DFT results

Calculations on Ti2Co5GaB2 (space group P4/mbm, tetragonal) with DFT-r2SCAN yield a K0 of 228 GPa.

Calculations on CdBe4Te5 (space group I-4m2) with r2SCAN+rVV10 yield a K0 of 57 GPa.

Calculations on CaPtGa4 (space group Cmcm) with r2SCAN+rVV10 yield a K0 of 85 GPa.

Calculations on scheelite-type europium(II) molybdate with r2SCAN+U+rVV10 yield a K0 of 82 GPa.

Calculations on In2O(PO4) (space group P-1, triclinic) with DFT-r2SCAN yield a K0 of 98 GPa.

Calculations on La2Ni2Zn (space group Immm, orthorhombic) with r2SCAN+rVV10 yield a K0 of 78 GPa.

With DFT-r2SCAN, we obtain for GdBN2 (space group R-3c, rhombohedral) a K0 of 165 GPa.

With DFT-r2SCAN, we obtain for AuMo6Se8 (space group R-3) a K0 of 53 GPa.

With r2SCAN+rVV10, we obtain for Ba3InAs3 (space group Pnma, orthorhombic) a K0 of 35 GPa.

Calculations on Cr2V4O13 (space group P2_1/c, monoclinic) with r2SCAN+U yield a K0 of 48 GPa.

With r2SCAN+rVV10, we obtain for Sr2Cr3As2O2 (space group I4/mmm, tetragonal) a K0 of 80 GPa.

Calculations on Ac3P2S (space group Immm, orthorhombic) with DFT-PBEsol yield a K0 of 75 GPa.

With r2SCAN+rVV10, we obtain for K2Ti4O9 (potassium tetratitanate) (space group C2/m, monoclinic) a K0 of 83 GPa.

Calculations on Ti5Bi (space group P2_1/m, monoclinic) with r2SCAN+rVV10 yield a K0 of 107 GPa.

With r2SCAN+rVV10, we obtain for SrPrCuSe3 (space group Pnma, orthorhombic) a K0 of 51 GPa.

With r2SCAN+rVV10, we obtain for GdNi2Ga (space group Pmma) a K0 of 108 GPa.

Calculations on LaIn2Bi (space group P4/mmm) with DFT-r2SCAN yield a K0 of 52 GPa.

Calculations on NiGeSb (space group Pbca, orthorhombic) with DFT-r2SCAN yield a K0 of 108 GPa.

Calculations on CaNiSi3 (space group Cmmm, orthorhombic) with DFT-r2SCAN yield a K0 of 104 GPa.

With DFT-r2SCAN, we obtain for Na2Cr2O7 (space group P-1) a K0 of 24 GPa.

With DFT-r2SCAN, we obtain for Ti2Nb3B6 (space group Cmmm, orthorhombic) a K0 of 259 GPa.

With DFT-r2SCAN, we obtain for ordered Hf0.25Zr0.75O2 (space group P1, triclinic) a K0 of 210 GPa.

With DFT (LDA), we obtain for TiGaSi (space group Cmcm, orthorhombic) a K0 of 137 GPa.

Calculations on FePO4 (iron phosphate) (space group Pbca, orthorhombic) with r2SCAN+U yield a K0 of 7 GPa. As measured, FePO4 (P3121) has a bulk modulus of 24.2 GPa (high-pressure neutron powder diffraction).

Calculations on Sc4AsTe3 (space group Cmmm) with DFT-r2SCAN yield a K0 of 71 GPa.

Calculations on Sr4Ta2O9 (space group P-3c1) with r2SCAN+rVV10 yield a K0 of 110 GPa.

Calculations on Cu6ZnAl3 (space group P2_1/m, monoclinic) with DFT-r2SCAN yield a K0 of 141 GPa.

With r2SCAN+rVV10, we obtain for ε1-Cu3Ge (space group Pmmn) a K0 of 151 GPa.

With r2SCAN+rVV10, we obtain for Ca5In2Sb6 (space group Pbam, orthorhombic) a K0 of 41 GPa. Experiment gives it a bulk modulus of 38.2 GPa (speed of sound).

With DFT-r2SCAN, we obtain for K3BaNb4O12 (space group Im-3m) a K0 of 193 GPa.

Calculations on Ni8ZnSi2 (space group Immm) with DFT-r2SCAN yield a K0 of 204 GPa.

Calculations on SrCa3Ni (space group P-1, triclinic) with r2SCAN+rVV10 yield a K0 of 20 GPa.